Compound	Space group	Case	Theory	Remark	Result	experimental value
KLi2AuO2	P1	-	vdW-DF-C09	doubtful: it relaxed to a cell whose proportions differ from the given one's by over 8%	volume 15 Å³/atom	-
CaMn2PAs	P3m1	at 2 GPa	PBE	doubtful	shortest distance from P to its first shell of neighbours 2.296 Å; longest distance from P to its first shell of neighbours 2.442 Å	-
ordered Cd0.5Hg0.5S0.5Te0.5	P3m1	biaxially strained by -0.8% in the (0001) plane	Stillinger-Weber (force field)	-	energy relative to the unstrained cell 1.050 meV/atom; mean in-plane stress, positive in tension -0.720 GPa	-
Al2YSc3O9	P3m1	-	LDA	-	calculated band gap 2.8 eV	-
ordered W0.5Mo0.5S0.5Se1.5	Cm	-	PET-OMat-S+D3(BJ) (machine-learned potential)	-	lowest optical phonon at the zone centre (negative if imaginary) 24.00 cm⁻¹	-
LaRu3Si2	P6/mmm	at 4 GPa	PBE	-	density of states within about 0.2 eV of the Fermi level 0.908 states/eV per atom	-
ordered Hf0.5Zr0.5NI	-	2D form	SevenNet-l3i5 (machine-learned potential)	-	mean in-plane Young's modulus of the sheet 100.2 N/m	-
InFeO3	R3c	spins ferromagnetic	LDA	-	largest spin moment on one atom 0.893 μB	-
TiOsTe	F-43m	-	PBE	-	mean electron effective mass 0.14 m_e	-
ordered Ge2.5Si0.5N4	I-4	-	PBEsol	doubtful: it includes the strain energy of another functional's geometry	formation energy -0.3 eV/atom	-
24R-SiC	-	biaxially strained by +1.2% in the (0001) plane	MACE-MPA-0 (machine-learned potential)	-	energy relative to the unstrained cell 5.351 meV/atom; mean in-plane stress, positive in tension 6.647 GPa	-
Hf2SiGeO8	Imm2	-	LDA	-	hole mass (harmonic mean over directions) 1.689 m_e	-
ordered Sn0.125Ge0.625Si0.25	P3m1	-1% strain applied along the [0001] axis	PBEsol	-	density of states within about 0.2 eV of the Fermi level 0.094 states/eV per atom	-
AlB2N3	Fmm2	-	LDA	-	volume 10 Å³/atom	-
ordered In0.5Ga0.5P0.5As0.5	R3m	-	PBE	-	lattice constant a 4.131 Å; lattice constant c 20.41 Å; density 4.795 g/cm³; mean distance to the nearest neighbour 2.506 Å	-
ordered ZnSn0.5Si0.5O3	P2_1/c	-	SevenNet-0 (machine-learned potential)	-	shear modulus (Hill average) 93.86 GPa; Young's modulus (Hill average) 243.1 GPa; Poisson's ratio (Hill average) 0.295; longitudinal speed of sound in a polycrystal 7.197 km/s; transverse speed of sound in a polycrystal 3.880 km/s; elastic Debye temperature 599.5 K	-
AgCuO	Cmme	at 2.5 GPa	HSE06	doubtful: the step to a band edge, which was taken from another method's bands, may not hold here	calculated smallest direct gap 1.466 eV	-
HGaO2	Pmn21	on the lattice of HAlO2	PBE	-	mean distance to the nearest neighbour 1.357 Å; mean distance from the Ga site to its 6 nearest neighbours 1.958 Å	-
4H diamond (C)	P6_3/mmc	+1.6% strain applied along the [0001] axis	SCC-DFTB (tight binding)	-	volume 6 Å³/atom	unstrained C (Fd-3m): volume 5.67 Å³/atom (323 K, diffraction)
ordered Si2.5Ge0.5N4	Pm	biaxially strained by +3% in the (001) plane	HSE06@PBE	-	calculated smallest direct gap 5.385 eV	-
CuAlO2	P4/mmm	-	LDA	-	density of states within about 0.2 eV of the Fermi level 0.250 states/eV per atom; mean Fermi velocity 1.818 10⁵ m/s	-
ZnWO4	F-43m	cell parameters taken from ZnTeO4	PBEsol	-	mean distance to the nearest neighbour 1.809 Å; mean distance from the W site to its 4 nearest neighbours 1.785 Å	-
Co6TiSiGe5	P6mm	+1.5% strain along the [0001] axis, no transverse cell relaxation	SevenNet-l3i5 (machine-learned potential)	-	energy relative to the unstrained cell 3.199 meV/atom; uniaxial stress, positive in tension 5.242 GPa	-
Ta2VSi6	C222	-	PBEsol	-	volume 14 Å³/atom	-